PET-OMat-S (machine-learned potential) gives CuPd3 in Pmmm a lowest optical phonon frequency at Γ (imaginary shown as negative) of 86.92 cm⁻¹.

DFT (r2SCAN) gives MgGaInO4 in R3m a computed band gap of 2.72 eV.

mBJ predicts that strontium aluminum niobate in P4/mmm (ε_[100] = -0.75%, uniaxial) has a computed band gap of 1.27 eV.

rVV10 gives ordered MoSSe0.5Te0.5 in P3m1 a computed minimum direct band gap of 1.073 eV.

PBE+D3(BJ) predicts that AsPN2Cl4 in Cm has an electron effective mass of 3.11 m_0.

DFT-PBEsol gives VTiBa2S6 in P-3m1 a magnetization M of 0.02 Bohr magnetons per atom.

DFT-PBE predicts that cubic spinel cadmium indate has a V/N of 14.4 Å3/atom. In the lab, it shows a volume of 13.75 Å³/atom (diffraction).

DFT-PBE gives Cu2InAlO4 in Imm2 (-1% biaxial strain in the (100) plane) (remark: doubtful) a hole conductivity effective mass (directional harmonic mean) of 3.141 m_0.

DFT-PBE predicts that HfMg2GeO6 in R3 ((0001) plane strained biaxially by +2.25%) has a hole conductivity effective mass (directional harmonic mean) of 1.079 m_0 and an average in-plane stress (σxx + σyy)/2 (tensile > 0) of 7.994 GPa.

LAK gives LuYO3 in P3m1 ((0001) plane strained biaxially by -3%) a computed minimum direct band gap of 4.999 eV.

DFT-PBEsol gives Al4Ni3Co in Im-3m (+1% (001) biaxial strain, out-of-plane dimension fixed) a magnetization M of 0.11 Bohr magnetons per atom.

DFT-PBEsol gives 8H-silicon carbide an electron effective mass of 0.38 m_0. Measurements on SiC (α, wurtzite, P63mc) find an electron mass of 0.6 m_e.